Calculated properties

* Cu2 S3 Sn1 (Cc): PBE+D3 mean atomic volume 19.7 Å³ per atom [experimental value: volume 20.06 Å³/atom (293 K, diffraction)]
* cubic CaZrO3 (Pm-3m): LAK mean atomic volume 14.2 Å³ per atom [experimental value: volume 12.99 Å³/atom (diffraction)]
* cubic AlSb: LAK mean atomic volume 30.8 Å³ per atom [experimental value: volume 28.86 Å³/atom (diffraction)]
* Ce1 In5 Rh1 (P4/mmm): r2SCAN0 mean atomic volume 23.4 Å³ per atom
* Ce1 Te3 (Cmcm): PBE mean atomic volume 33.2 Å³ per atom [experimental value: Ce1 Te3 (Ama2): volume 31.13 Å³/atom (diffraction)]
* LaVI5O16 (P21/c): HSEsol mean atomic volume 14.9 Å³ per atom [experimental value: volume 15.52 Å³/atom (293 K, diffraction)]
* Ga1 K1 Se4 Sn1 (I222): rev-vdW-DF2 mean atomic volume 30.8 Å³ per atom
* Ca3 Ga3 O14 Si2 Ta1 (P321): r2SCAN+D4 mean atomic volume 12.2 Å³ per atom [experimental value: volume 12.34 Å³/atom (293 K, diffraction)]
* Br1 La1 O1 (P4/nmm): optB86b-vdW mean atomic volume 21.1 Å³ per atom [experimental value: volume 21.31 Å³/atom (diffraction)]
* rutile-type MnF2: r2SCAN0 mean atomic volume 12.9 Å³ per atom [experimental value: volume 13.10 Å³/atom (diffraction)]
* Cr2O3 (R-3c): RPBE mean atomic volume 10.0 Å³ per atom [experimental value: volume 9.64 Å³/atom (diffraction)]
* Ir1 Sn2 (Fm-3m): vdW-DF2 mean atomic volume 24.7 Å³ per atom [experimental value: volume 21.22 Å³/atom (diffraction)]
* orthorhombic TbMnO3: revTPSS mean atomic volume 11.3 Å³ per atom [experimental value: volume 11.43 Å³/atom (diffraction)]
* KInSe2 (C2/c): BEEF-vdW mean atomic volume 34.0 Å³ per atom [experimental value: volume 31.17 Å³/atom (diffraction)]
* B1 BaSe: optB88-vdW mean atomic volume 36.3 Å³ per atom [experimental value: volume 35.94 Å³/atom (diffraction)]
* rock-salt NbC (Fm-3m): optB88-vdW mean atomic volume 11.3 Å³ per atom [experimental value: volume 11.16 Å³/atom (diffraction)]
* aragonite (CaCO3): r2SCAN0 mean atomic volume 11.1 Å³ per atom [experimental value: volume 12.53 Å³/atom (diffraction)]
* C1 Cs1 N1 S1 (Pnma): vdW-DF2 mean atomic volume 27.6 Å³ per atom [experimental value: volume 26.31 Å³/atom (diffraction)]
* Si2 Th3 (P4/mbm): rVV10 mean atomic volume 26.4 Å³ per atom [experimental value: volume 25.50 Å³/atom (diffraction)]
* orthorhombic LaInO3 (Pnma): SCAN mean atomic volume 14.0 Å³ per atom [experimental value: volume 13.97 Å³/atom (295 K, diffraction)]
* Cu3N (Pm-3m): HSE06 mean atomic volume 13.9 Å³ per atom [experimental value: volume 13.87 Å³/atom (diffraction)]
* Ge1 P4 Rb4 S12 (C2/c): LAK mean atomic volume 27.9 Å³ per atom [experimental value: volume 27.35 Å³/atom (293 K, diffraction)]
* pyrite-type MnTe2: vdW-DF-cx mean atomic volume 22.4 Å³ per atom [experimental value: volume 27.89 Å³/atom (diffraction)]
* AuCu3-type TmIn3: rVV10 mean atomic volume 25.2 Å³ per atom [experimental value: volume 23.53 Å³/atom (diffraction)]